BaLuCuFeO5 in P4mm, -0.75% uniaxial strain along [110]
functional: HSE06
remark: not the ground state
largest local spin magnetic moment μ_spin: 4.142 Bohr magnetons

CdMnS2 in Cm, -0.5% biaxial strain in the (100) plane
functional: SCAN
largest local spin magnetic moment μ_spin: 4.291 Bohr magnetons

Ho1 Na1 O2 in No. 166
functional: r2SCAN
largest local spin magnetic moment μ_spin: 3.934 Bohr magnetons

BaSrFe2O6 in P4/mmm, spins parallel
functional: WC
largest local spin magnetic moment μ_spin: 2.658 Bohr magnetons

Fe7 P2 Sc4 in No. 55
functional: PBE
largest local spin magnetic moment μ_spin: 2.160 Bohr magnetons

As2 Cu2 O7 in No. 12, +1.6% uniaxial strain parallel to [001]
functional: HSEsol
largest local spin magnetic moment μ_spin: 0.769 Bohr magnetons

Zr2FeZn3 in P63/mmc
functional: PBEsol
remark: doubtful
largest local spin magnetic moment μ_spin: 1.545 Bohr magnetons

ZnCrF6 in R-3
functional: r2SCAN
largest local spin magnetic moment μ_spin: 1.732 Bohr magnetons

Cu2 S5 Sr2 U1 in No. 12, applied [001]–[010] shear of +4.5%
functional: HSE06
largest local spin magnetic moment μ_spin: 2.050 Bohr magnetons

Fe1 Mn6 Pd1 in No. 25
functional: PBEsol
remark: doubtful
largest local spin magnetic moment μ_spin: 0.978 Bohr magnetons

CsRbReO4 in I-4
functional: r2SCAN
remark: doubtful: two programs disagree under PBEsol
largest local spin magnetic moment μ_spin: 0.607 Bohr magnetons

C6H14CuN4O12 in No. 2
functional: rVV10
largest local spin magnetic moment μ_spin: 0.663 Bohr magnetons

Mg3MnO4 in Pmmm
functional: HSE06
largest local spin magnetic moment μ_spin: 4.348 Bohr magnetons

S2 V1 in No. 205, ferromagnetic alignment
functional: LDA+U
largest local spin magnetic moment μ_spin: 2.283 Bohr magnetons

Mn1 Te1 in No. 87, at the lattice parameters of NiTe
functional: HSE06
largest local spin magnetic moment μ_spin: 4.184 Bohr magnetons
experimental value: Mn1 Te1 (P63/mmc): ordered moment = 4.62 μB (for Mn, at 2 K, by neutron diffraction, on a single crystal)

Co1 Ga1 Ge1 in No. 129, (001)-plane biaxial strain: +1.2%
functional: LDA
remark: doubtful: the smearing may have much effect on the result
largest local spin magnetic moment μ_spin: 0.001 Bohr magnetons

Cs1 Se2 Ti1 in No. 15
functional: LAK
largest local spin magnetic moment μ_spin: 0.885 Bohr magnetons

LiLa2FeO6 in R-3, +1.5% uniaxial strain along [0001]
functional: PBEsol
remark: not the ground state
largest local spin magnetic moment μ_spin: 2.286 Bohr magnetons
strain energy: 1.459 meV per atom
uniaxial stress (tension positive): 2.972 GPa

Mg2NiO3 in Immm
functional: r2SCAN
largest local spin magnetic moment μ_spin: 1.608 Bohr magnetons

Na6CrS4 in P63mc, spins alternating (0001) planes
functional: r2SCAN
largest local spin magnetic moment μ_spin: 3.562 Bohr magnetons
energy relative to the FM-initialized state: 6.15 meV per Cr atom

Fe1 Li1 O6 Sn2 in No. 146, magnetic ordering: UUD
functional: DSH
largest local spin magnetic moment μ_spin: 4.392 Bohr magnetons

Li2 O3 Ru1 in No. 71
functional: HSE06
largest local spin magnetic moment μ_spin: 1.498 Bohr magnetons

Cl1 Cs2 F5 Na1 V1 in No. 107, AFM stacking of FM (001) layers
functional: r2SCAN
largest local spin magnetic moment μ_spin: 1.852 Bohr magnetons

Rb2CuCrCl6 in P-3m1, spins 120° spiral
functional: PBEsol
largest local spin magnetic moment μ_spin: 2.607 Bohr magnetons
energy relative to the ferromagnetically initialized state: -1.219 meV per Cr atom

Mn3 Nb2 V1 in No. 194, ferromagnetic alignment
functional: r2SCAN
remark: doubtful
largest local spin magnetic moment μ_spin: 2.261 Bohr magnetons

Mn1 Ni2 Rh1 Se8 in No. 12, at 4 GPa
functional: sX-LDA
remark: not the ground state; doubtful
largest local spin magnetic moment μ_spin: 4.321 Bohr magnetons

Cu1 O3 Si1 in No. 51, (001)-plane biaxial strain: -1.6%
functional: HSE06+D3(BJ)
remark: not the ground state
largest local spin magnetic moment μ_spin: 0.749 Bohr magnetons

Ag1 Cu2 F8 Sc1 in No. 82, (001)-plane biaxial strain: +1.2%
functional: PBEsol
largest local spin magnetic moment μ_spin: 0.664 Bohr magnetons
strain energy: 1.810 meV per atom
half-trace of the in-plane stress tensor (compression negative): 2.008 GPa

α-Sr2CrO4 in I4/mmm, spins up-up-down
functional: HSE06
largest local spin magnetic moment μ_spin: 1.639 Bohr magnetons

PuIn3 in Pm-3m
functional: r2SCAN
remark: doubtful: the result may have an error that comes from the set-up or the analysis
largest local spin magnetic moment μ_spin: 5.433 Bohr magnetons

hexagonal Gd2O3 in P-3m1
functional: PBE0
largest local spin magnetic moment μ_spin: 6.844 Bohr magnetons

Fe2 O9 Ru1 Sr3 in No. 164, (11-20)-plane biaxial strain: -1%
functional: HSE06
largest local spin magnetic moment μ_spin: 3.939 Bohr magnetons